When trigonal TiCoNi2Al2 (space group No. 156) (+1% isotropic strain within the (0001) plane) is calculated with MACE-MPA-0 (machine-learned potential), the volume is 12.6 Å³/atom. We ran optB88-vdW on hexagonal SnMoSe2Te2 (space group No. 187) and found that its volume is 26.7 Å³/atom. We ran GFN1-xTB (tight binding) on copper and found that its volume is 14.0 Å³/atom. In the lab, it shows a volume of 11.60 Å³/atom (diffraction). When rhombohedral CdZnS2 (space group No. 160) is calculated with GGA-PBE, the bulk modulus is 59 GPa.